Computed values

HISS gives TaCo4Si5 [P4/mmm] (using the TaCo4Al5 cell parameters) a calculated band gap of 0.0 eV.
HISS predicts that Cr3C [Pnma] has a calculated band gap of 0.0 eV.
N12-SX gives ZrPt6Ag [P4/mmm] (+2.4% biaxial strain in the (001) plane) a calculated band gap of 0.0 eV.
MS-B86bl gives Nb2Ti3V4 [P-3m1] (biaxial ε_∥ = -1%, (0001) plane) a calculated band gap of 0.0 eV.
DFT-HSE06 gives K3RhClF5 [Cm] a calculated band gap of 4.3 eV.
DFT-HSE06 gives La5ScSb6 [C2/m] a calculated band gap of 0.0 eV.
DFT-HSE06 gives Ca5Ir3S12 [P-62m] (ε = +1.6% along [1-100], all other strain components zero) a calculated band gap of 0.0 eV.
DFT-r2SCAN gives SmScP2 [R-3m] (using the LaScP2 cell parameters) a calculated band gap of 0.0 eV.
DFT-HSE06 gives Hf3Ti3CoSb2 [P-62m] (on the lattice of Hf3Zr3CoSb2) a calculated band gap of 0.0 eV.
DFT (LDA) predicts that InGa6Sb7 [R3] has a calculated band gap of 0.0 eV.
HSE06+D3 predicts that CaPdCl6 [R-3m] (on the lattice of SrPdCl6) (remark: doubtful: it relaxed to a cell whose proportions differ from the given one's by over 8%) has a calculated band gap of 2.0 eV.
DFT-HSE06 gives Ag2ZnGeSe2Te2 [P1] a calculated band gap of 0.0 eV.
DSH gives C5H5NO [P4_12_12] (pressurized to 6 GPa) a calculated band gap of 5.6 eV.
vdW-DF-cx predicts that CsRb4CuSb2 [R-3m] has a calculated band gap of 0.9 eV.
OFR2 gives Ta3Ni [Pm-3n] a calculated band gap of 0.0 eV.
DFT-PBEsol gives Zr4Ag3Au5 [I4mm] a calculated band gap of 0.0 eV.
DFT-PBEsol gives MgTiN2 [P3m1] a calculated band gap of 1.5 eV.
DFT-HSE06 gives K2CuAgHf2S6 [Amm2] a calculated band gap of 1.8 eV.
PBEsol0 gives PbHg2ZnSe4 [R3m] a calculated band gap of 1.4 eV.
CAM-B3LYP gives Mg2AgGaTe3Se [Cc] a calculated band gap of 3.7 eV.
DFT-PBEsol gives Fe2IrB3 [R32] a calculated band gap of 0.0 eV.
DD-PBE0 predicts that Li4SiGeS6 [P1] has a calculated band gap of 4.3 eV.
DFT-HSE06 gives Ga2Al5Bi7 [R3m] (using the Ga2Al5Sb7 cell parameters) a calculated band gap of 0.2 eV.
DFT-r2SCAN predicts that Mo2Se3Te [Cm] has a calculated band gap of 0.0 eV. Experiment gives Mo2Se3Te (alloy, P63/mmc) an optical gap of 1.42 eV (1 layer, photoluminescence peak).
DFT-HSE06 predicts that germanium monoselenide [P6_3/mmc] (biaxial ε_∥ = -2.4%, (10-10) plane) has a calculated band gap of 0.0 eV. In experiments on unstrained GeSe (orthorhombic), the band gap is 1.2 eV (approximate value).
TASK predicts that Zr2TiV6Mn3 [Immm] (+1% uniaxial deformation along [001]) has a calculated band gap of 0.0 eV.
vdW-DF-cx gives anti-Ruddlesden–Popper Ca4As2O [I4/mmm] (biaxially strained by +1.5% in the (100) plane, cell otherwise fixed) a calculated band gap of 1.3 eV.
DFT-PBEsol predicts that Cs2SrClI3 [Immm] has a calculated band gap of 3.9 eV.
DFT-HSE06 predicts that K2Li2MoO4 [C2/m] has a calculated band gap of 1.3 eV.
DFT-HSE06 gives AgInTeSe [C2] a calculated band gap of 1.0 eV.
DFT-PBEsol gives TaNb3As4 [P2_1/m] (pressurized to 3 GPa) a calculated band gap of 0.0 eV.
mTASK predicts that PbMg2Se2Te [Immm] (+0.75% uniaxial deformation along [001]) has a calculated band gap of 2.0 eV.